Simulation summary

crystal; symmetry; system; theory; result; observed
Mn4C; Pm-3m; -; SevenNet-l3i5 (machine-learned potential); "polycrystalline shear modulus in the Voigt-Reuss-Hill approximation 69.76 GPa; E_VRH 165.5 GPa; single-crystal elastic constant C11 313.0 GPa; single-crystal elastic constant C12 -24.68 GPa; single-crystal elastic constant C44 34.86 GPa; Poisson's ratio (Voigt–Reuss–Hill average) 0.186"; -
HfTe5; Cmcm; +1.5% strain applied along the [001] axis; r2SCAN+D3(BJ); "unit cell dimension a 3.963 Å; c lattice constant 13.87 Å; density ρ 6.703 g/cc; mean nearest-neighbour (NN) spacing 2.883 Å; shortest center-to-vertex distance in the Te coordination polyhedron 2.756 Å; maximum first-shell Te–neighbour separation r_max 3.640 Å"; "HfTe5 (Cmcm): a = 3.974, b = 14.492, c = 13.73 Å (diffraction, on the paper's own axes); unstrained HfTe5 (Cmcm): density = 6.858 g/cm³ (X-ray lattice constants)"
InTe2; P-3m1; +1% biaxial strain in the (10-10) plane; LDA; mean atomic volume 28.9 Å³/atom; -
Cs2K3AuO2Te; P-4m2; -; HISS; calculated energy band gap 2.88 eV; -